MnFe2Al (I4/mmm) / PBEsol+DMFT / largest lasting magnetic moment of any d shell in the paramagnetic regime 2.318 μ_B / largest instantaneous d-shell moment m_inst 2.784 μ_B
tetragonal AgSrTeBr (P4/nmm) / DFT-r2SCAN / average volume per atom 28.7 Å³ per atom
rhombohedral BiInO₂ (R-3m) / DFT-r2SCAN / a 3.350 Å / c-axis length 20.72 Å / ρ 8.800 g/cm^3 / average distance from each atom to its closest neighbor 2.254 Å / minimum atomic pair distance r_min 2.212 Å
cubic AgPd₄Sr (F-43m) / SCAN / electronic DOS in a window of about ±0.4 eV centered on the Fermi energy 0.582 states/eV per atom
tetragonal PtRh₂ScB (P4/mmm), neutral Pt-on-Rh antisite (PtRh), 30-atom supercell / HSE03 / electronic DOS in a window of about ±0.4 eV centered on the Fermi energy 0.289 states/eV per atom
cubic Sc₄As₃Se (Pm-3m) / DFT-HSE06 / ν_H 0.223 / polycrystalline longitudinal sound velocity 6.012 km s⁻¹ / polycrystalline shear wave velocity 3.588 km s⁻¹ / Debye temperature Θ_D from the average sound velocity 433.4 K
orthorhombic FeB (iron monoboride) (Cmcm) / DFT-HSE06 / electronic DOS in a window of about ±0.4 eV centered on the Fermi energy 0.285 states/eV per atom / electron spin polarization in an energy window around E_F -23.78 % / maximum local spin moment 2.572 μ_B [experimental value: FeB (Pnma): ordered moment 1.1 μB (for Fe, 4 K, magnetisation)]
tetragonal MgRbP (P4/nmm) / DFT-PBEsol / m_e* 0.18 m_0
monoclinic Cu₆Mg₆Ca (C2/m), Fe atom occupying a Cu lattice site (FeCu) (site 2 of 2), 1/12 substitution / DFT-PBEsol / substitution energy 0.88 eV
pyrochlore calcium pyroniobate, Bi atom occupying a Ca lattice site (BiCa), 1/8 substitution / DFT-PBEsol / computed largest energy gap near the Fermi level 1.760 eV / computed HOMO-LUMO gap 0.000 eV [experimental value: undoped Ca2Nb2O7 (phase not stated): band gap 4.3 eV (powder)]
orthorhombic PtY₂ (Pnma), (001) slab, slab thickness = 17.4 Å / r2SCAN+D3(BJ)-ATM / workfunction 2.82 eV
monoclinic TiMg₄SiO₈ (C2/m), Al atom occupying a Si lattice site (AlSi), 1/4 substitution / DFT-r2SCAN / cell spin magnetic moment 1 μ_B / maximum local spin moment 0.089 μ_B
monoclinic Zn₄Pt₂La₃ (C2/m) / DFT-r2SCAN / a 11.20 Å / lattice constant b 4.428 Å / c-axis length 8.640 Å
cubic BeMg₃Te₄ (P-43m) / SevenNet-l3i5+D3(BJ) (machine-learned potential) / average volume per atom 30.2 Å³ per atom
TiSnPt2Se8 (P-1) / DFT-HSE06 / electronic DOS in a window of about ±0.4 eV centered on the Fermi energy 0.147 states/eV per atom
tetragonal Au₄La₃Sr (P4/mmm), neutral Sr-on-La antisite (SrLa) (site 3 of 3), 32-atom supercell, elemental reference states / AM05 (remark: doubtful: it includes the strain energy of another functional's geometry) / formation energy -0.03 eV
PdAsO4 (I41md), (110) surface, 6.9 Å film / r2SCAN+D3(BJ)-ATM / workfunction 7.33 eV
Al8PAs6Sb (Pmm2), Sn substituting for Sb, 1 in 4 / DFT-HSE06 / computed largest energy gap near the Fermi level 1.049 eV / computed HOMO-LUMO gap 0.000 eV
monoclinic Ir₂VTe₆ (C2/m) / SevenNet-0 (machine-learned potential) / average volume per atom 25.3 Å³ per atom
tetragonal Zn₂CuPd (P4/mmm), In atom occupying a Pd lattice site (InPd), 1/8 substitution / DFT (LDA) / electronic DOS in a window of about ±0.4 eV centered on the Fermi energy 0.305 states/eV per atom
Cu2InSn (Pmmn), (001) surface, 14.3 Å film / HSE12s / computed E_gap 0.00 eV
monoclinic ZnBa₂O₂Cl₂ (C2/m), neutral vacant Ba site (VBa), 28-atom supercell, elemental reference states / MACE-MPA-0 (machine-learned potential) / formation energy 6.72 eV
hexagonal InNb₄C₂Se (P-6m2), N atom occupying a C lattice site (NC), dopant: N, 25% / mBEEF / electronic DOS in a window of about ±0.4 eV centered on the Fermi energy 0.452 states/eV per atom
CaB2F8 (C2/m) / DFT (LDA) / m_e* 1.06 m_0
orthorhombic ordered Cs₀.₇₅Na₀.₂₅Te (Immm) / PBEsol+D3 (remark: doubtful: it includes the strain energy of another functional's geometry) / formation energy -0.77 eV per atom
AgY₂Mg, (110) slab, ≈10-Å-thick layer / DFT-HSE06 / electronic DOS in a window of about ±0.2 eV centered on the Fermi energy 0.780 states/eV per atom
monoclinic Au₂Sr₃Ge₂ (C2/m) / DFT-r2SCAN / computed E_gap 0.00 eV
rhombohedral Al₃ZnSc₂ (R-3m), Hf atom occupying a Sc lattice site (HfSc), 1/8 substitution / DFT-r2SCAN / electronic DOS in a window of about ±0.4 eV centered on the Fermi energy 0.609 states/eV per atom
orthorhombic AuPdLa₂Mg₄ (Amm2), Cu atom occupying an Au lattice site (CuAu), 1/4 substitution / r2SCAN+rVV10 / substitution energy 1.47 eV
tetragonal Ga₃Co₂V (P4/mmm) / PET-OMat-S (machine-learned potential) / C44 104.4 GPa / ν_H 0.316 / polycrystalline longitudinal sound velocity 5.458 km s⁻¹ / polycrystalline shear wave velocity 2.829 km s⁻¹ / Debye temperature Θ_D from the average sound velocity 403.9 K
ScBiTe3, neutral Sc-on-Bi antisite in a sheet, 35-atom cell, from the pure elements / N12 (remark: doubtful: it includes the strain energy of another functional's geometry) / formation energy -2.11 eV
tetragonal BiPd₂Zr₄Sb₅ (I-42m) / DFT-r2SCAN / computed E_gap 0.00 eV